Computed values

| compound | space group | system | functional | result | measured |
|---|---|---|---|---|---|
| rock-salt MgTe | - | - | HSE | calculated min. direct gap 3.051 eV | MgTe (F-43m): band gap = 3.5 eV (quoted in the Experimental column of Table 1) |
| trigonal HgZn2SeTe2 | P3m1, #156 | -2.4% biaxial strain in the (0001) plane | PBE+D3 | E_strain 9.112 meV per atom; mean biaxial stress (tension positive) -2.166 GPa | - |